Computed values

crystal & space group & case & theory & remark & result & observed \\
\hline
Co₃CuNb₂ & Ama2, orthorhombic & (110) surface plane, film thickness 8.5 Å & vdW-DF2 & doubtful & WF 4.53 eV & - \\
Hf₅In₂ & - & (100)-cut slab, ~13 Å slab cut parallel to {211} of the cubic parent structure, with Zr occupying the outermost Hf sites & HSEsol+SOC & - & calculated E_gap 0.00 eV & - \\
C₄CrTi₃ & R3̄m, rhombohedral & neutral vacant titanium site (site 2 of 2), periodic cell with 32 atoms & PBEsol & - & density of states within about 0.4 eV of the Fermi energy 0.451 states/eV per atom; spin polarization near the Fermi level 11.57 %; cell spin magnetic moment 2.249 Bohr magnetons; highest spin magnetic moment among all atomic sites 0.524 Bohr magnetons & - \\
V2Ni13 & P-1 & - & vdW-DF2 & - & density of states within about 0.4 eV of the Fermi energy 1.283 states/eV per atom & - \\
Au2Cu2AlIn3Te8 & C2 & - & PET-OMat-S (machine-learned potential) & - & incompressibility 44 GPa & - \\
CoMgZn₁₁ & P1̄, triclinic & tin-for-zinc substitution (next to 1 Co, 2 Mg and 9 Zn), substitution level 1/22 & r2SCAN & - & unit cell dimension a 5.097 Å; lattice parameter b 6.659 Å; c-axis length 6.971 Å; average bond length at the dopant site (12 nearest neighbors) 2.927 Å; lattice volume change on a per-atom basis 3.885 % & - \\
CaS2C2O6F6 & R-3 & sheet, 2 layers & r²SCAN+D3(BJ) & doubtful & hole effective mass mh* harmonically averaged over directions 4.234 m_e & - \\
BGe₃V₅ & P6₃/mcm, hexagonal & gallium-for-boron substitution, substitution level 1/4 & LDA & - & density of states within about 0.4 eV of the Fermi energy 0.781 states/eV per atom & - \\
WMo3S6Te2 & P3m1 & Fe substituting for Mo (site 1 of 3), 1 in 9 & HSE06 & - & calculated electronic gap between occupied and empty levels 0.000 eV; cell spin magnetic moment 2 Bohr magnetons; highest spin magnetic moment among all atomic sites 2.573 Bohr magnetons & - \\
Nb₇Ta₂ & C2/m, monoclinic & tungsten-for-niobium substitution (site 1 of 4), substitution level 1/28 & r2SCAN & - & substitutional energy -0.05 eV & - \\
Ga₂MoTi₃ & Cmmm, orthorhombic & (100) surface plane, film thickness 6.4 Å & PBEsol & - & density of states within about 0.2 eV of the Fermi energy 1.279 states/eV per atom & - \\
Co₂Ge & Pnma, orthorhombic & - & PBEsol+DMFT & - & largest long-lived d-shell local moment in the paramagnetic state 0.378 Bohr magnetons; largest instantaneous d-shell magnetic moment 1.451 Bohr magnetons; mass enhancement m*/m 1.702 & - \\
CTiV & R3m, rhombohedral & (112̄0) surface plane, film thickness 6.0 Å & PET-OMAD-S (machine-learned potential) & - & surface energy 3.24 J m⁻² & - \\
C₂SiSn & R3m, rhombohedral & aluminum-for-tin substitution, substitution level 1/7 & r2SCAN & - & density of states within about 0.4 eV of the Fermi energy 0.104 states/eV per atom & - \\
Cs2NaVO4 & P21/m & - & HSE06 & - & formation energy per atom -2.23 eV/atom & - \\
AgCaF₃ & R3c, rhombohedral & neutral antisite silver on the calcium sublattice, periodic cell with 30 atoms & r2SCAN & - & cell spin magnetic moment 1 Bohr magnetons; highest spin magnetic moment among all atomic sites 0.573 Bohr magnetons & - \\
CuC2N3 & Cmcm & Ir substituting for Cu, 1 in 6 & r²SCAN+D3(BJ) & - & cell spin magnetic moment 2 Bohr magnetons & - \\
Al₄IrNiRu₂ & Pmm2, orthorhombic & - & r2SCAN & - & density of states within about 0.4 eV of the Fermi energy 0.255 states/eV per atom & - \\
BeCd₂MgTe₄ & Cm, monoclinic & (010) surface plane, film thickness 8.8 Å & r2SCAN & - & ionisation energy 5.71 eV & - \\
Hf₂Se₈SnV & P2/m, monoclinic & 2D sheet, 1-layer & r²SCAN+D3(BJ) & not the ground state & formation energy per atom -0.95 eV/atom & - \\
Ni6In2N & Fm-3m & - & r²SCAN+rVV10 & - & formation energy per atom -0.14 eV/atom & - \\
Ru₂WZn & P4/mmm, tetragonal & - & MACE-MPA-0 (machine-learned potential) & - & lowest zone-center optical phonon frequency (negative if imaginary) 94.21 1/cm & - \\
AlHg₂KS₄ & I222, orthorhombic & (100) surface plane, film thickness 12.8 Å & HSEsol+SOC & doubtful: it includes the strain energy of another functional's geometry & surface energy 0.44 J m⁻² & - \\
double perovskite Ca₂FeO₆Re & - & - & PBEsol & doubtful: differences from other cells or methods may come from unequal k-meshes, smearings or other settings & highest spin magnetic moment among all atomic sites 3.469 Bohr magnetons & ordered moment = 4.2 μB (monoclinic double perovskite, low-temperature phase 2, for Fe, 2 K, neutron powder diffraction) \\